## orthorhombic MnNiSi
r2SCAN results
largest atomic moment: 3.17 μB
magnetisation: 0.99 T
size of the spin polarisation at Fermi level: 13 %
lead of parallel spins over the best other order: 53 meV per magnetic atom
expt.: net moment = 0.873 μB/atom

## Li2CoSnO4 [No. 10]
r²SCAN+U results
largest atomic moment: 2.61 μB
magnetisation: 0.00 T
lead of parallel spins over the best other order: -3 meV per magnetic atom

## MnW12Mo11O48 [No. 65]
r²SCAN+U results
remark: the magnetic order is undecided
largest atomic moment: 4.17 μB
magnetisation: 0.54 T
size of the spin polarisation at Fermi level: 100 %
lead of parallel spins over the best other order: -1 meV per magnetic atom

## NaV3O7 [No. 62]
r2SCAN results
largest atomic moment: 0.62 μB
magnetisation: 0.00 T
lead of parallel spins over the best other order: -7 meV per magnetic atom